Calculated properties

LDA predicts that NiAlAs (F-43m) has a lowest optical phonon frequency at Γ (imaginary shown as negative) of 204.2 cm-1.
PBEsol gives AgCuCdSiSe4 (I-4) (under uniaxial strain of +3.6% in the [110] direction, other dimensions fixed) (remark: doubtful: the gap is so narrow that the bands may be crossed or inverted) a calculated lowest direct band-gap energy E_dir of 0.072 eV.
Experiment gives TiAl3 (D0_22, I4/mmm) a Young's modulus of 215.7 GPa. Experiment gives TiAl3 (I4/mmm) a Poisson's ratio of 0.18. Experiment gives TiAl3 (tI8, I4/mmm) a shear modulus of 93 GPa (polycrystal, average of single-crystal constants). r²SCAN predicts that titanium trialuminide (Pmmm) has a D(E) averaged from about 0.2 eV below to about 0.2 eV above EF of 0.483 states/eV per atom, a GH of 76.87 GPa, a Young's modulus E in the Hill approximation of 186.4 GPa, a Poisson's ratio (Voigt–Reuss–Hill average) of 0.212, an aggregate compressional wave velocity VP of 7.934 km s⁻¹ and a polycrystalline shear wave velocity of 4.795 km s⁻¹.
rVV10 gives MnMo3S8 (R-3m) a D(E) averaged from about 0.4 eV below to about 0.4 eV above EF of 0.591 states/eV per atom, a degree of spin polarisation around EF of 15.06 %, a GH of 21.92 GPa, a Young's modulus E in the Hill approximation of 55.99 GPa, an elastic constant C11 of 112.8 GPa and an elastic constant C12 of 19.91 GPa.
SCAN gives nickel monosilicide (Pmmn) a D(E) averaged from about 0.2 eV below to about 0.2 eV above EF of 0.254 states/eV per atom and a ⟨vF⟩ of 6.122 10⁵ m/s.
HSE06 gives Mn5S4Se (Cm) (remark: not the ground state) a net magnetic moment μ of 2.5 Bohr magnetons per atom.
LDA predicts that BiSAt (P2_1/m) (uniaxially strained by +1.5% along [100]) (remark: without LO-TO splitting) has a highest Γ-point phonon frequency of 247 cm-1.
Experiment gives CdO (Fm-3m) a smallest direct gap of 2.22 eV (polycrystal, optical, degenerate n-type, annealed at 800 C, Burstein-shifted, photocurrent spectroscopy). r²SCANh gives cadmium oxide (R3m) a calculated lowest direct band-gap energy E_dir of 0.824 eV.
PET-OMat-S (machine-learned potential) predicts that Hf3TiC2Ge2 (P3m1) has a bulk modulus B of 149 GPa.
PBEsol predicts that MgBeSe2 (I-42d) has a formation energy per atom of -1.0 eV/atom.
PBEsol predicts that HfTa2NbC4 (Pmmm) (remark: without LO-TO splitting) has a highest Γ-point phonon frequency of 661 cm-1.
Experiment gives LaScO3 (Pnma) a refractive index of 2.11 (film, ellipsometry at 400 nm). PBEsol predicts that lanthanum scandate (P2_1/m) has a lowest optical phonon frequency at Γ (imaginary shown as negative) of 104.0 cm-1, a mean high-frequency relative permittivity of 4.235, a mean phonon thermal conductivity κph at a temperature of 300 K of 5.689 W/m-K, a Tr(κL)/3 at 300 K with zero isotopic mass variance of 5.691 W/m-K and a polarization-averaged long-wavelength refractive index of 2.058.
r²SCAN+rVV10 predicts that SbBiTeSe2 (Cm) has a hole conductivity effective mass (directional harmonic mean) of 0.185 m0.
r²SCAN+D4 predicts that Al5P2AsN2 (I-4m2) (remark: without LO-TO splitting) has a highest Γ-point phonon frequency of 606 cm-1.
r²SCAN predicts that NiGaAs (P4/nmm) has an average volume per atom of 15 Å^3/atom.
PBEsol gives Zr2N2Te (P6_3/mmc) (at 5 gigapascals) a D(E) averaged from about 0.2 eV below to about 0.2 eV above EF of 0.108 states/eV per atom.
As measured, unstrained SrRuO3 (perovskite, Pnma) has an ordered moment of 1.4 μB (for Ru, neutron diffraction). r²SCAN predicts that tetragonal perovskite SRO (I4/mcm) (uniaxially strained by -1% along [001]) has a D(E) averaged from about 0.2 eV below to about 0.2 eV above EF of 0.250 states/eV per atom, a degree of spin polarisation around EF of -93.45 %, a max. atomic spin moment ms of 1.242 μB, a strain energy of 1.026 meV per atom and a uniaxial stress σ (positive in tension) of -2.788 GPa.
Experiment gives AgAlS2 (I-42d) a band gap of 3.13 eV (single crystal, room-temperature gap). PBEsol gives AgAlS2 (R-3m) a calculated lowest direct band-gap energy E_dir of 2.182 eV.
vdW-DF2 predicts that BaSn2N2 (R-3m) (remark: doubtful: it relaxed to a cell whose proportions differ from the given one's by over 8%) has a bulk modulus B of 31 GPa.
HSE06 gives IrCuAl3 (I4mm) a bulk modulus B of 142 GPa.
r²SCAN gives Zr4CN3 (Pm-3m) a volumetric mass density of 7.069 g/cm3, a nearest-neighbor distance averaged over all atoms of 2.308 angstrom, a lattice parameter along the a axis of 4.617 angstrom and an avg. NN distance at the C site (6 neighbors) of 2.308 angstrom.
AM05 gives Ca3Sn2O7 (Cmmm) a conduction-band effective mass of 0.29 m0.
HSE06 predicts that Co4NiPtGa6 (I4/mmm) (at 5 gigapascals) has an average volume per atom of 12 Å^3/atom.
PBEsol gives Y2NiZn (P4/mmm) (remark: doubtful) a room-temperature resistivity of 27 uOhm cm.